First-principles data

- monoclinic Pb2Sb2O7 (C2/m): SevenNet-0 (machine-learned potential) E_f -1.3 eV atom⁻¹
- InSbS3 (Cmc21): PET-OMat-S+D3(BJ) (machine-learned potential) E_f -0.5 eV atom⁻¹
- rhombohedral Al2B2P3Sb (R3m): PBEsol E_f -0.1 eV atom⁻¹
- tetragonal CaCo2Ge2 (I4/mmm): HSE06 (remark: doubtful: it includes the strain energy of another functional's geometry) E_f -0.2 eV atom⁻¹
- orthorhombic Re2FeSn3 (Cmmm): PBEsol E_f 0.2 eV atom⁻¹
- monoclinic RaSnCl5F (Cm): r²SCAN E_f -2.1 eV atom⁻¹
- InAl3N3P (Amm2): PET-OMat-S (machine-learned potential) E_f -0.6 eV atom⁻¹
- rhombohedral Ga2Al2BP5 (R3m): r2SCAN+rVV10 E_f -0.4 eV atom⁻¹
- tetragonal Mg3Zr (P4/mmm): PET-OMAD-S (machine-learned potential) E_f 0.0 eV atom⁻¹
- rhombohedral CdAl4P4Se (R3m): LDA (remark: doubtful: it includes the strain energy of another functional's geometry) E_f -0.6 eV atom⁻¹
- B2 RhAl: PET-OMat-S (machine-learned potential) E_f -1.1 eV atom⁻¹ [observed: formation enthalpy -212.7 kJ/mol (powder, direct synthesis calorimetry)]
- tetragonal AgScS2 (P-4m2): PBEsol E_f -1.1 eV atom⁻¹
- rhombohedral VTiCN (R-3m): PBEsol E_f -1.2 eV atom⁻¹
- orthorhombic V3Al4 (Immm): r2SCAN+D3(BJ)-ATM E_f -0.2 eV atom⁻¹
- tetragonal Ti2NiAg (P4mm): PET-OMat-S (machine-learned potential) E_f -0.2 eV atom⁻¹
- tetragonal LiIn2AsS2 (I-4m2): GAM E_f -0.5 eV atom⁻¹